Calculated properties

niobium arsenide NbAs in #109
functional: LDA
volume: 16.9 Å³/atom
expt.: volume = 17.39 Å³/atom (diffraction)

intermetallic AgZn3 in #187, +1.2% biaxial strain in the (0001) plane
functional: PBE
lattice constant a: 2.896 Å
lattice constant c: 8.703 Å
density: 7.988 g/cm³
mean distance to the nearest neighbour: 2.726 Å
shortest distance from Ag to its first shell of neighbours: 2.779 Å
longest distance from Ag to its first shell of neighbours: 2.896 Å

NbW3S7Se in Pm
functional: PBE+D3(BJ)
energy of formation: -0.97 eV/atom

Si3Ge3N8 in #146
functional: PBEsol
volume: 10.5 Å³/atom

zirconium telluride ZrTe5 in #63
functional: r²SCAN+rVV10
shear modulus (Hill average): 11.66 GPa
Young's modulus (Hill average): 30.21 GPa
Poisson's ratio (Hill average): 0.296
expt.: Young's modulus = 110 GPa (orthorhombic, single crystal, 298 K, approximate value, flexural, vibrating reed)

Pb2SSe in #123, -2% uniaxial strain along [001]
functional: PBE
energy relative to the unstrained cell: 4.593 meV/atom
uniaxial stress, positive in tension: -2.648 GPa

tungsten nitride W2N in #162, +1% biaxial strain in the (0001) plane
functional: optB88-vdW
density of states within about 0.2 eV of the Fermi level: 0.492 states/eV per atom
energy relative to the unstrained cell: 1.931 meV/atom
mean in-plane stress, positive in tension: 2.656 GPa

Al4P3N in P-43m
functional: r²SCAN
remark: without LO-TO splitting
top optical phonon: 525 cm-1

magnesium tin oxide MgSn2O4 in #74
functional: MACE-MPA-0 (machine-learned potential)
energy of formation: -1.90 eV/atom

CoPt2Ni in Pmmm, -1.5% biaxial strain in the (100) plane
functional: PET-OMat-S (machine-learned potential)
volume: 13.1 Å³/atom

barium titanium lead oxide Ba2TiPbO6 in #38
functional: r²SCAN
remark: doubtful
hole mass (harmonic mean over directions): 0.575 m_e

TlPbI2Br in #47
functional: PBEsol
calculated band gap: 0.70 eV

GaB5N3P3 in P-6m2
functional: HSE06@PBE
calculated band gap: 0.96 eV

molybdenum tungsten aluminum nitride MoWAl2N4 in #156
functional: PBEsol
volume: 11.0 Å³/atom

strontium lead zirconium oxide SrPbZr2O6 in #25
functional: PBEsol
remark: doubtful
hole mass (harmonic mean over directions): 2.167 m_e

calcium lanthanum ruthenium oxide CaLaRu2O6 in #225
functional: SevenNet-l3i5 (machine-learned potential)
bulk modulus: 167 GPa

Na2CuClBr2 in #156
functional: PBE+D3(BJ)
calculated band gap: 1.58 eV

Ru4CSi3 in #146
functional: PBEsol
bulk modulus: 228 GPa

manganese selenide MnSe in #194, +1% uniaxial strain along [0001], other dimensions held
functional: PBEsol
remark: without LO-TO splitting
top optical phonon: 195 cm-1

tungsten molybdenum nitride WMo3N4 in #164, +1.5% biaxial strain in the (0001) plane
functional: PBE
lattice constant a: 2.898 Å
lattice constant c: 11.36 Å
density: 10.60 g/cm³
mean distance to the nearest neighbour: 2.179 Å
shortest distance from W to its first shell of neighbours: 2.224 Å
longest distance from W to its first shell of neighbours: 2.224 Å

Mo3S4Se2 in #156
functional: rev-vdW-DF2
volume: 18.5 Å³/atom

TaO2F in #123, -3.6% uniaxial strain along [001], other dimensions held
functional: PBE
remark: without LO-TO splitting
top optical phonon: 604 cm-1

intermetallic AuAg2NiIn in #160
functional: SevenNet-l3i5 (machine-learned potential)
energy of formation: 0.08 eV/atom

BPS4 in #23
functional: PBE+D3(BJ)
volume: 21.1 Å³/atom
expt.: volume = 22.15 Å³/atom (diffraction)

TaSi4C3Ge2 in P3m1, at 0.5 GPa
functional: rVV10
density of states within about 0.2 eV of the Fermi level: 0.294 states/eV per atom

SiGe in #11, +2% biaxial strain in the (001) plane
functional: r²SCAN
mean electron mass: 0.16 m_e

β-Si3N4 in #176, -0.5% uniaxial strain along [0001]
functional: PBEsol
energy relative to the unstrained cell: 0.440 meV/atom
uniaxial stress, positive in tension: -2.448 GPa

Pd2PtNiSi4 in Pm
functional: SCAN
density of states within about 0.2 eV of the Fermi level: 0.261 states/eV per atom

strontium silver arsenide SrAgAs in #194, +2.4% uniaxial strain along [1-100]
functional: PBE+D3(BJ)
remark: doubtful: differences from other cells or methods may come from unequal k-meshes, smearings or other settings; without LO-TO splitting
top optical phonon: 178 cm-1

beta-GaAlO3, -1.6% uniaxial strain along [100]
functional: PBEsol
longest distance from O to its first shell of neighbours: 2.071 Å
mean transverse strain: 0.480 %

HfSnSe2Te2 in #6, -1.2% biaxial strain in the (100) plane
functional: rev-vdW-DF2
density of states within about 0.2 eV of the Fermi level: 0.254 states/eV per atom
energy relative to the unstrained cell: 2.120 meV/atom
mean in-plane stress, positive in tension: -0.977 GPa

scandium aluminum oxide ScAlO3 in #155, -0.75% biaxial strain in the (11-20) plane
functional: PBEsol
volume: 10.0 Å³/atom
expt.: unstrained ScAlO3 (Pnma): volume = 9.30 Å³/atom (diffraction)